First-principles data

A neutral O vacancy (V_O) (next to 2 Ti) in Ba3Ti2PbO9 (P-3m1) (supercell size: 30 atoms) was studied in hybrid DFT (HSE06), where its computed largest gap near E_F equals 3.208 eV and its computed E_LUMO − E_HOMO equals 3.208 eV.

BaSiF6 (11-20) (R-3m) (3.6 Å thick) was studied in HSEsol+SOC, where its computed E_gap equals 8.5 eV.

Within DFT (r2SCAN), a neutral As vacancy (V_As) (site 3 of 3) in Y6PAs5 (C2/m) (supercell size: 36 atoms) is found to have a DOS near E_F (about ±0.4 eV) of 0.175 states/eV per atom.

Within DFT-PBEsol, CoNiSn4 (R-3m) is found to have a DOS near E_F (about ±0.2 eV) of 0.402 states/eV per atom, a VRH shear modulus G of 44.81 GPa, a Hill Young's modulus E_H of 117.2 GPa, a stiffness matrix element C11 of 158.2 GPa, a stiffness matrix element C12 of 71.70 GPa and a stiffness matrix element C13 of 75.06 GPa.

A neutral Ti vacancy (V_Ti) (5-fold site) in Ti4N3 (I4/mmm) (supercell of 35 atoms, under titanium-rich conditions) was studied in hybrid DFT (HSE06) (remark: doubtful: it includes the strain energy of another functional's geometry), where its E_form equals 4.2 eV.

Sr2Ti2AsSbOF2 (100) (I4mm) (8.1 Å thick) was studied in HISS+SOC, where its computed direct band gap equals 0.199 eV.

An Al-on-Ga substitution (Al_Ga) (site 2 of 5) in Rh3Ga5 (P-1) (1-in-20 replacement) was studied in hybrid DFT (HSE06), where its DOS near E_F (about ±0.4 eV) equals 0.198 states/eV per atom.

Within DFT (r2SCAN), a neutral S vacancy (site 2 of 7) in a sheet of Hf4S7Se (36-atom cell, from the pure elements) (remark: doubtful: it includes the strain energy of another functional's geometry) is found to have an E_form of 4.0 eV.

A W-on-Zr substitution (W_Zr) in ZrZn3 (Pm-3m) (1-in-8 replacement) was studied in DFT (r2SCAN), where its DOS near E_F (about ±0.4 eV) equals 0.542 states/eV per atom.

Within hybrid DFT (HSE06), MnFe2Ni2 (0001) (R-3m) (8.0 Å thick) (remark: doubtful) is found to have a work function of 4.1 eV.

IrIn2 (I4/mcm) was studied in HSEsol, where its DOS near E_F (about ±0.2 eV) equals 0.379 states/eV per atom.

Neutral Li in an interstitial position (Li_i) in In6AlP6As (R3m) (supercell size: 42 atoms) was studied in hybrid DFT (HSE06), where its computed largest gap near E_F equals 1.093 eV and its computed E_LUMO − E_HOMO equals 0.000 eV.

Within DFT-PBEsol, a Pb-on-Si substitution (Pb_Si) in Zr2Si (I4/mcm) (1-in-8 replacement) is found to have a DOS near E_F (about ±0.4 eV) of 0.614 states/eV per atom.

IrNi2Ge2Si (P4mm) was studied in DFT-PBEsol, where its DOS near E_F (about ±0.4 eV) equals 0.550 states/eV per atom, its VRH shear modulus G equals 52.72 GPa, its Hill Young's modulus E_H equals 143.7 GPa, its stiffness matrix element C11 equals 217.9 GPa, its stiffness matrix element C12 equals 145.3 GPa and its stiffness matrix element C13 equals 141.8 GPa.

A sheet of WMoS4 (Cmm2) (1 layer) was studied in BEEF-vdW, where its computed direct band gap equals 1.732 eV. Experimentally, bulk WMoS4 (alloy, P63/mmc) has a smallest direct gap of 1.85 eV (photoluminescence).

Within DFT (r2SCAN), Pt substituting for W in WAs2 (C2/m) (16.7% Pt) is found to have a length of lattice vector a of 9.081 Å, a unit cell dimension b of 3.447 Å, a unit cell dimension c of 7.689 Å, a doped-site bond distance d_avg, averaged over the 11 nearest neighbours of 2.909 Å and a relative change in mean atomic volume of 2.212 %.

Within r2SCAN+D3(BJ), a P-on-S substitution (P_S) in WMoSSe3 (Pmm2) (1-in-8 replacement) is found to have a computed largest gap near E_F of 0.814 eV and a computed E_LUMO − E_HOMO of 0.000 eV.

Within DFT (LDA), the (010) surface of MgCd4SeTe4 (Cm) (4.5 Å film) is found to have a VBM depth below vacuum of 5.8 eV.

Pt2PdSe6 (P-31m) was studied in r2SCAN+rVV10, where its computed E_gap equals 0.0 eV.

Within DFT (r2SCAN), an In-on-Nb substitution (In_Nb) in fergusonite YNbO4 (1-in-4 replacement) is found to have a substitutional energy of 8.9 eV.

Zr2CoGa (P21/m) was studied in r2SCAN+rVV10 (remark: doubtful: it includes the strain energy of another functional's geometry), where its formation enthalpy equals -0.4 eV atom⁻¹.

ZrTiI4 (Cm) was studied in OFR2 (remark: doubtful: it includes the strain energy of another functional's geometry), where its formation enthalpy equals -1.1 eV atom⁻¹.

Within DFT (r2SCAN), a Hg-on-Zn substitution (Hg_Zn) in Pd8Zn2P (P4/mmm) (1-in-8 replacement) is found to have a DOS near E_F (about ±0.4 eV) of 0.620 states/eV per atom.

Within vdW-DF-C09, a neutral Hf vacancy (V_Hf) (next to 2 Al and 8 Ge) in Hf4AlGe7 (C2) (48-atom supercell, referenced to the pure elements) (remark: doubtful: it includes the strain energy of another functional's geometry) is found to have an E_form of 2.7 eV.